DFT results

Compound; Symmetry; System; Theory; Result; experiment
orthorhombic Y3Li4Ge4; Immm; -; r2SCAN meta-GGA; net moment 0.0 μB per atom; -
NaTl; Fd-3m; -; r2SCAN meta-GGA; net moment 0.0 μB per atom; -
rock-salt lanthanum monotelluride; Fm-3m; -; r2SCAN meta-GGA; resistivity at 300 K 30 μΩ cm; resistivity = 50 μΩ cm (NaCl type)
CoPtO2; R-3m; -; r2SCAN+U; energy of formation -1.0 eV per atom; -
cubic Bi2Ca3Ge3O12; Ia-3d; temperature: 300; GGA-PBEsol; "lattice thermal conductivity in its best direction at 300 K by the Boltzmann equation in PBEsol 1.46 W/(m K); mean lattice thermal conductivity with one isotope of each element at 300 K by the Boltzmann equation in PBEsol 1.47 W/(m K); share of the heat-carrying phonons' scattering that is by four-phonon collisions at 300 K by the Boltzmann equation in PBEsol 10 %; free path beyond which half of the heat is carried at 300 K by the Boltzmann equation in PBEsol 7.7 nm"; -
trigonal AlBiTeO6; P-31c; -; DD-RSH-CAM with spin-orbit coupling; calculated band gap 4.3 eV; -
LiCuAl2; P-3m1; -; r2SCAN meta-GGA; "density 3.60 g/cm³; energy above competing phases -1 meV/atom; cohesive energy 3.41 eV/atom; states at Fermi level 0.20 per eV per atom"; -
LiYSe2; R-3m; -; r2SCAN+rVV10; "lowest optical vibration at Γ 131 cm⁻¹; highest vibration at Γ, with the longitudinal shift 320 cm⁻¹"; -
Ti3B4H; R-3m; -; r2SCAN meta-GGA; volume 9 Å³ per atom; -
tetragonal lutetium oxyiodide; P4/nmm; -; r2SCAN+D4; net moment 0.0 μB per atom; -
monoclinic SnCrKSe4; Pm; -; r2SCAN+rVV10; net moment 0.0 μB per atom; -
orthorhombic AuAgCl2; Pccm; -; r2SCAN meta-GGA; mean electron mass 0.70 electron masses; -
tetragonal magnesium metaphosphate; P4_32_12; -; r2SCAN+rVV10; "density 2.60 g/cm³; energy above competing phases 106 meV/atom; cohesive energy 5.42 eV/atom"; MgP2O6 (amorphous): density = 2.43 g/cm³ (melt-quenched glass)
tetragonal Be2Cu3Pd; P4/mmm; -; r2SCAN meta-GGA; volume 11 Å³ per atom; -
double perovskite TaScSr2O6; P2_1/c; -; GGA-PBEsol; net moment 0.0 μB per atom; -
triclinic In2CuTe3Br; P1; -; HSE06 hybrid DFT; calculated band gap 1.6 eV; -
monoclinic AlLiAs2O7; C2; -; r2SCAN+rVV10; net moment 0.0 μB per atom; -
monoclinic As2SeS2; P2_1; -; r2SCAN+rVV10; "density 3.83 g/cm³; energy above competing phases 6 meV/atom; cohesive energy 3.15 eV/atom"; -
trigonal Zn3MgO4; P3m1; -; HSE06 hybrid DFT; "calculated least direct gap 2.93 eV; density 4.96 g/cm³; energy above competing phases 21 meV/atom"; Zn3MgO4 (alloy, P63mc): band gap = 3.83 eV (film, optical absorption)
monoclinic LuNa3F6; Cm; -; r2SCAN meta-GGA; electronic permittivity 2.02; -
rhombohedral tristrontium tungstate; R-3; -; r2SCAN meta-GGA; "electronic permittivity 3.91; lowest optical vibration at Γ 85 cm⁻¹; highest vibration at Γ, with the longitudinal shift 809 cm⁻¹; mean frequency of the polar vibrations 107 cm⁻¹"; -
SnSbTe; P-3m1; -; r2SCAN meta-GGA; "energy above competing phases 3 meV/atom; states at Fermi level 0.02 per eV per atom"; -
orthorhombic caesium zinc phosphate; Pnma; -; r2SCAN+rVV10 with independent particles and HSE06's gap; "electronic permittivity by independent particles 2.62; Abbe number 69.6; spread of the onset of absorption between polarisations 0.07 eV; absorption coefficient at 589 nm 0.00 per μm"; -
tetragonal In2Mg2Ba; I4/mmm; -; r2SCAN meta-GGA; net moment 0.0 μB per atom; -